Au (space group Fm-3m) by vdW-DF-cx -> elastic constant C44 63.76 GPa, Poisson's ratio (Hill average) 0.404, longitudinal speed of sound in a polycrystal 3.561 km/s, transverse speed of sound in a polycrystal 1.429 km/s, elastic Debye temperature 186.7 K; vs experiment: C44 42 GPa (cubic, single crystal, 296.5 K), Poisson's ratio 0.44 (polycrystal, 295 K), longitudinal speed of sound 3.25 km/s, transverse speed of sound 1.2 km/s (approximate), Debye temperature 175 K (from electrical resistivity)
trigonal HfN₃Zr₂ (space group P3̄m1) by PET-OMat-S (machine-learned potential) -> elastic constant C44 113.8 GPa, Poisson's ratio (Hill average) 0.249, longitudinal speed of sound in a polycrystal 6.743 km/s, transverse speed of sound in a polycrystal 3.898 km/s, elastic Debye temperature 562.6 K
rhombohedral Li₄PbRh₂Zn (space group R3m) by MACE-MPA-0 (machine-learned potential) -> elastic constant C44 18.37 GPa, Poisson's ratio (Hill average) 0.340, longitudinal speed of sound in a polycrystal 3.753 km/s, transverse speed of sound in a polycrystal 1.849 km/s, elastic Debye temperature 249.8 K
cubic Ru₃W (space group Pm3̄m) by PBE -> elastic constant C44 227.6 GPa, Poisson's ratio (Hill average) 0.272, longitudinal speed of sound in a polycrystal 6.205 km/s, transverse speed of sound in a polycrystal 3.470 km/s, elastic Debye temperature 472.6 K
tetragonal Hg₃S₂Se (space group I4̄m2) by PET-OMat-S (machine-learned potential) -> elastic constant C44 23.63 GPa, Poisson's ratio (Hill average) 0.345, longitudinal speed of sound in a polycrystal 3.045 km/s, transverse speed of sound in a polycrystal 1.482 km/s, elastic Debye temperature 162.8 K
hexagonal CdIrTh (space group P6̄2m) by MACE-MPA-0 (machine-learned potential) -> elastic constant C44 41.90 GPa, Poisson's ratio (Hill average) 0.384, longitudinal speed of sound in a polycrystal 3.416 km/s, transverse speed of sound in a polycrystal 1.484 km/s, elastic Debye temperature 176.6 K
trigonal CdHgSSe (space group P3m1) by PBEsol (remark: doubtful) -> elastic constant C44 12.65 GPa, Poisson's ratio (Hill average) 0.381, longitudinal speed of sound in a polycrystal 3.375 km/s, transverse speed of sound in a polycrystal 1.480 km/s, elastic Debye temperature 166.1 K
tetragonal K₂NbO₆Sb (space group P4/mmm) by PET-OMat-S (machine-learned potential) -> elastic constant C44 91.55 GPa, Poisson's ratio (Hill average) 0.211, longitudinal speed of sound in a polycrystal 7.824 km/s, transverse speed of sound in a polycrystal 4.735 km/s, elastic Debye temperature 659.4 K
GaBNSb (space group R3m) by SevenNet-0 (machine-learned potential) -> elastic constant C44 12.47 GPa, Poisson's ratio (Hill average) 0.350, longitudinal speed of sound in a polycrystal 3.510 km/s, transverse speed of sound in a polycrystal 1.685 km/s, elastic Debye temperature 223.3 K
tetragonal Bi₂SiZn (space group P4/mmm) by MACE-MPA-0 (machine-learned potential) -> elastic constant C44 6.07 GPa, Poisson's ratio (Hill average) 0.438, longitudinal speed of sound in a polycrystal 2.598 km/s, transverse speed of sound in a polycrystal 0.866 km/s, elastic Debye temperature 101.3 K
Mg5Zn2O7 (space group I4/mmm) by rigid-ion Morse (force field) -> elastic constant C44 109.9 GPa
tetragonal InLiMg₆O₈ (space group P4/mmm) by MACE-MPA-0 (machine-learned potential) -> elastic constant C44 113.9 GPa, Poisson's ratio (Hill average) 0.229, longitudinal speed of sound in a polycrystal 8.290 km/s, transverse speed of sound in a polycrystal 4.917 km/s, elastic Debye temperature 749.6 K
hexagonal ordered FeGe₀.₅Si₀.₅ (space group P6̄m2) by MACE-MPA-0 (machine-learned potential) -> elastic constant C44 82.33 GPa, Poisson's ratio (Hill average) 0.256, longitudinal speed of sound in a polycrystal 6.505 km/s, transverse speed of sound in a polycrystal 3.723 km/s, elastic Debye temperature 517.0 K
trigonal F₁₂GaRb₄Ta (space group P3̄m1) by PET-MAD-S 1.6 (machine-learned potential) -> elastic constant C44 10.57 GPa
rhombohedral CoGe₂PtSi₂ (space group R3̄m) by SevenNet-l3i5 (machine-learned potential) -> elastic constant C44 18.26 GPa
cubic CoPtSi (space group F4̄3m) by r2SCAN -> elastic constant C44 64.25 GPa, Poisson's ratio (Hill average) 0.332, longitudinal speed of sound in a polycrystal 5.381 km/s, transverse speed of sound in a polycrystal 2.701 km/s, elastic Debye temperature 377.9 K
TaTe4 (space group P4/mcc) by MACE-MPA-0 (machine-learned potential) -> elastic constant C44 22.50 GPa
tetragonal BaBiMnP (space group I4/mmm) by MACE-MPA-0 (machine-learned potential) (remark: not the ground state) -> elastic constant C44 22.78 GPa
rock-salt TeY (space group Fm3̄m) by r2SCAN -> elastic constant C44 10.39 GPa
tetragonal HfN₂Ru (space group P4/mmm) by PET-OMat-S (machine-learned potential) -> elastic constant C44 86.87 GPa, Poisson's ratio (Hill average) 0.298
L12 Al₃Y by PBEsol -> elastic constant C44 67.48 GPa, Poisson's ratio (Hill average) 0.182, longitudinal speed of sound in a polycrystal 6.706 km/s, transverse speed of sound in a polycrystal 4.181 km/s, elastic Debye temperature 515.9 K
rock-salt AlP (space group Fm-3m) by PBEsol -> elastic constant C44 38.24 GPa
hexagonal GeLuPd (space group P6₃mc) by PET-MAD-S 1.6 (machine-learned potential) -> elastic constant C44 50.30 GPa, Poisson's ratio (Hill average) 0.316, longitudinal speed of sound in a polycrystal 3.963 km/s, transverse speed of sound in a polycrystal 2.056 km/s, elastic Debye temperature 258.7 K
trigonal Cd₄Hg₂SSe₅ (space group P3m1) by PBE+D3 (remark: doubtful) -> elastic constant C44 9.37 GPa, Poisson's ratio (Hill average) 0.396, longitudinal speed of sound in a polycrystal 3.196 km/s, transverse speed of sound in a polycrystal 1.328 km/s, elastic Debye temperature 146.2 K
CsCl-type MnRh by PBEsol -> elastic constant C44 123.6 GPa, largest spin moment on one atom 3.391 μB, Poisson's ratio (Hill average) 0.300, longitudinal speed of sound in a polycrystal 5.831 km/s, transverse speed of sound in a polycrystal 3.115 km/s, elastic Debye temperature 436.7 K; vs experiment: MnRh (tetragonal CuAu (L1_0) type, P4/mmm): ordered moment 2.3 μB (for Mn, 77 K, neutron diffraction)
rhombohedral KLiNa₄Sb₂ (space group R3̄m) by SevenNet-0+D3(BJ) (machine-learned potential) -> elastic constant C44 7.41 GPa, Poisson's ratio (Hill average) 0.315, longitudinal speed of sound in a polycrystal 3.388 km/s, transverse speed of sound in a polycrystal 1.760 km/s, elastic Debye temperature 191.8 K
Al2NP (space group P3m1) by vdW-DF -> elastic constant C44 54.59 GPa
rock-salt HfN (space group Fm-3m) by r2SCAN -> elastic constant C44 130.8 GPa, Poisson's ratio (Hill average) 0.255, longitudinal speed of sound in a polycrystal 6.113 km/s, transverse speed of sound in a polycrystal 3.505 km/s, elastic Debye temperature 513.9 K; vs experiment: C44 150 GPa (rock salt), Poisson's ratio 0.28 (sound velocity), Debye temperature 291 K (NaCl type, 298 K, diffraction, X-ray Debye-Waller factors)
cubic I₃PbRb by revPBE -> elastic constant C44 3.22 GPa, Poisson's ratio (Hill average) 0.304, longitudinal speed of sound in a polycrystal 2.240 km/s, transverse speed of sound in a polycrystal 1.188 km/s, elastic Debye temperature 104.1 K
rhombohedral ordered Si₀.₅Ge₀.₅ (space group R3) by PBE (remark: doubtful) -> elastic constant C44 51.45 GPa, Poisson's ratio (Hill average) 0.194, Vickers hardness (empirical estimate) 7.812 GPa, longitudinal speed of sound in a polycrystal 5.677 km/s, transverse speed of sound in a polycrystal 3.497 km/s, elastic Debye temperature 424.8 K
trigonal Se (space group P3₁21) by PET-MAD-S 1.6+D3(BJ) (machine-learned potential) (remark: doubtful: it relaxed to a cell whose proportions differ from the given one's by over 8%) -> elastic constant C44 15.13 GPa; vs experiment: C44 14.9 GPa (hexagonal, single crystal, 300 K)
trigonal ordered Si₀.₅Sn₀.₅ (space group P3m1) by GFN1-xTB (tight binding) -> elastic constant C44 17.57 GPa, Poisson's ratio (Hill average) 0.369, Vickers hardness (empirical estimate) 2.762 GPa, longitudinal speed of sound in a polycrystal 4.459 km/s, transverse speed of sound in a polycrystal 2.030 km/s, elastic Debye temperature 225.8 K